DFT results

## Rb2CuCl4 [Cmce]
r2SCAN+rVV10 results
mean atomic volume: 28 Å^3/atom
expt.: volume 28.70 Å³/atom (diffraction)

## Mn3Sn [Cmcm]
r2SCAN results
mean atomic volume: 17 Å^3/atom
expt.: Mn3Sn (P63/mmc): volume 15.77 Å³/atom (diffraction)

## TiCuAl intermetallic [Imma]
r2SCAN results
mean atomic volume: 14 Å^3/atom

## Pd2PtAu intermetallic [R-3m]
r2SCAN results
mean atomic volume: 16 Å^3/atom

## RaThBr6 [R-3]
r2SCAN+rVV10 results
mean atomic volume: 34 Å^3/atom

## Gd3Fe2Co9Ni4 intermetallic [P6/mmm]
r2SCAN results
mean atomic volume: 14 Å^3/atom

## LuHfN (lutetium hafnium nitride) [P3m1]
r2SCAN results
mean atomic volume: 17 Å^3/atom

## Ca2ZrTiO6 (calcium zirconium titanium oxide) [R3]
r2SCAN results
mean atomic volume: 13 Å^3/atom

## BeB2C2 [Pm]
r2SCAN results
mean atomic volume: 8 Å^3/atom

## EuLuAgTe3 (europium lutetium silver telluride) [Cmcm]
r2SCAN+rVV10 results
mean atomic volume: 29 Å^3/atom

## wurtzite beryllium telluride [P63mc]
r2SCAN results
mean atomic volume: 23 Å^3/atom

## BaAg2Sn2 intermetallic [I4/mmm]
PBE results
mean atomic volume: 28 Å^3/atom
expt.: volume 26.26 Å³/atom (diffraction)

## Co4S5 (cobalt sulfide) [I-4]
r2SCAN results
mean atomic volume: 18 Å^3/atom

## Na2CuFeO4 (sodium copper iron oxide) [C2/m]
PBE+U results
mean atomic volume: 11 Å^3/atom

## ScAu4Sn4 [P3m1]
r2SCAN results
mean atomic volume: 23 Å^3/atom

## CeZr4N5 (cerium zirconium nitride) [R-3m]
r2SCAN results
mean atomic volume: 13 Å^3/atom

## BaCaZn2 [Pmmn]
r2SCAN results
mean atomic volume: 32 Å^3/atom

## SiPN3 [P21]
r2SCAN results
mean atomic volume: 11 Å^3/atom

## CoV2O5F2 [C2/c]
r2SCAN+U results
mean atomic volume: 13 Å^3/atom

## BaSi2O2N2 [Cmc21]
PBE results
mean atomic volume: 14 Å^3/atom
expt.: BaSi2O2N2 (Pbcn): volume 13.27 Å³/atom (diffraction)

## Gd3YSbAs3 [Pm-3m]
r2SCAN results
mean atomic volume: 27 Å^3/atom

## CoThI6 (cobalt thorium iodide) [P-1]
r2SCAN+U+rVV10 results
mean atomic volume: 43 Å^3/atom

## Lu4Hf3O12 (lutetium hafnium oxide) [P-1]
r2SCANh results
mean atomic volume: 13 Å^3/atom

## Fe2(PO4)Cl [Fddd]
r2SCAN+U results
mean atomic volume: 13 Å^3/atom
expt.: Fe2(PO4)Cl (C2/c): volume 13.54 Å³/atom (diffraction)